trigonal AgPd6AuSn4 (P-3m1), P = 1.5 GPa | DFT (PBE) (remark: doubtful) | density of states within about 0.4 eV of the Fermi level 0.371 states/eV per atom
orthorhombic IrRh (Pmm2) | RPBE | density of states within about 0.4 eV of the Fermi level 1.207 states/eV per atom | energy relative to the Pmmm order -8.464 meV/atom
CdMnSe2 (R-3m) | DFT (PBE) | density of states within about 0.4 eV of the Fermi level 0.147 states/eV per atom | largest spin moment on one atom 4.255 μB
orthorhombic CoNi3Si8 (Pmmm), P = 10 GPa | r2SCAN meta-GGA (remark: doubtful) | density of states within about 0.4 eV of the Fermi level 0.126 states/eV per atom
orthorhombic LiScCr2O4 (Pmmm) | DFT (PBEsol) | density of states within about 0.4 eV of the Fermi level 0.422 states/eV per atom | largest spin moment on one atom 2.421 μB
tetragonal Co7PtPd6 (P4/mmm), P = 4 GPa | vdW-DF2 | density of states within about 0.4 eV of the Fermi level 1.161 states/eV per atom | spin polarisation near the Fermi level -74.68 % | largest spin moment on one atom 1.825 μB
trigonal NbSiC2 (P3m1) | DFT (PBE) (remark: doubtful: the average over energy may be far from the value at the Fermi level itself, and can even change the other way) | density of states within about 0.4 eV of the Fermi level 0.325 states/eV per atom
trigonal VMoN2 (P3m1), 19% unlike-species pairs, P3m1 ordering | DFT (PBEsol) | density of states within about 0.4 eV of the Fermi level 0.370 states/eV per atom | energy relative to the P3m1 order with 12% unlike pairs -8.793 meV/atom
monoclinic Sn6SiC5 (Cm) | DFT-LDA | density of states within about 0.4 eV of the Fermi level 0.258 states/eV per atom
hexagonal Ni7Al2Sn2 (P-6m2) | revTPSS | density of states within about 0.4 eV of the Fermi level 0.594 states/eV per atom
TaV5N6 (P-6m2), on the lattice of TaW5N6 | LAK | density of states within about 0.4 eV of the Fermi level 0.153 states/eV per atom
Mo3P (I-42m), -3.6% biaxial strain in the (001) plane | DFT (PBEsol) | density of states within about 0.4 eV of the Fermi level 0.669 states/eV per atom | energy relative to the unstrained cell 58.32 meV/atom | mean in-plane stress, positive in tension -18.50 GPa
triclinic Pt2SSe3 (P-1) | PBE+D3(BJ) | density of states within about 0.4 eV of the Fermi level 0.224 states/eV per atom | energy relative to the P21/m order 1.161 meV/atom
orthorhombic AlB5P6 (Amm2) | DFT-LDA | density of states within about 0.4 eV of the Fermi level 0.068 states/eV per atom
trigonal Pb2Si6CGe7 (P3m1), P = 1 GPa | r2SCAN meta-GGA | density of states within about 0.4 eV of the Fermi level 0.161 states/eV per atom
monoclinic WTa3O8 (Cm), P = 6 GPa | r2SCAN meta-GGA | density of states within about 0.4 eV of the Fermi level 0.220 states/eV per atom
orthorhombic AlB5N3P3 (Amm2), P = 1.5 GPa | WC (remark: doubtful) | density of states within about 0.4 eV of the Fermi level 0.132 states/eV per atom
orthorhombic CoCuZn4Hg4 (Cmm2), uniaxial strain ∥ [100]: -2.4% | DFT (PBE) | density of states within about 0.4 eV of the Fermi level 0.300 states/eV per atom | energy relative to the unstrained cell 2.463 meV/atom | uniaxial stress, positive in tension -1.641 GPa
monoclinic ScBAs2 (Cm), ε_biax = -3% in the (001) plane | DFT (PBE) (remark: doubtful: the average over energy may be far from the value at the Fermi level itself, and can even change the other way) | density of states within about 0.4 eV of the Fermi level 0.251 states/eV per atom
monoclinic Si8C5Ge3 (Pm), P = 10 GPa | DFT-LDA | density of states within about 0.4 eV of the Fermi level 0.174 states/eV per atom
trigonal Mo2ZrN3 (P-3m1), ε_biax = +2% in the (0001) plane | DFT (PBE) | density of states within about 0.4 eV of the Fermi level 0.583 states/eV per atom | energy relative to the unstrained cell 14.47 meV/atom | mean in-plane stress, positive in tension 10.64 GPa
tetragonal Y3Al2 (P4_2/mnm) | r2SCAN meta-GGA | density of states within about 0.4 eV of the Fermi level 1.036 states/eV per atom
KCoF3 (P4/mmm) | AM05 | density of states within about 0.4 eV of the Fermi level 0.711 states/eV per atom | largest spin moment on one atom 2.622 μB; vs observed: ordered moment 3.33 μB (powder, for Co, neutron diffraction)
monoclinic Cd6SSe3Te2 (C2/m) | r2SCAN meta-GGA | density of states within about 0.4 eV of the Fermi level 0.186 states/eV per atom
monoclinic VSnS3Se (P2_1/m), uniaxially strained by +1.5% along [001], zero transverse strain | PBE+D3(BJ) | density of states within about 0.4 eV of the Fermi level 0.574 states/eV per atom | spin polarisation near the Fermi level 47.77 % | largest spin moment on one atom 0.827 μB | energy relative to the unstrained cell 0.486 meV/atom | uniaxial stress, positive in tension 0.462 GPa
monoclinic RhCoCuNi (C2) | DFT (PBE) | density of states within about 0.4 eV of the Fermi level 1.286 states/eV per atom | spin polarisation near the Fermi level -48.80 % | largest spin moment on one atom 1.916 μB | energy relative to the Pmm2 order with 50% unlike pairs -17.41 meV/atom
ReSSe (P3m1) | r2SCAN+rVV10 | density of states within about 0.4 eV of the Fermi level 0.810 states/eV per atom
monoclinic Mo2Pt4NiSi5 (Pm), uniaxial strain ∥ [001]: +2% | DFT-LDA | density of states within about 0.4 eV of the Fermi level 0.457 states/eV per atom
AuNiSn2 (R3) | DFT (PBEsol) | density of states within about 0.4 eV of the Fermi level 0.484 states/eV per atom
Zr5CuSn3 (P63/mcm) | r2SCAN meta-GGA | density of states within about 0.4 eV of the Fermi level 0.740 states/eV per atom
klockmannite CuSe (P6_3/mmc), uniaxially strained by +2% along [0001], zero transverse strain | PBE+D4 | density of states within about 0.4 eV of the Fermi level 0.333 states/eV per atom
ThCr2Si2-type BaCo2As2 (I4/mmm), opposite spins on successive (100) layers | DFT-LDA | density of states within about 0.4 eV of the Fermi level 0.872 states/eV per atom | largest spin moment on one atom 0.000 μB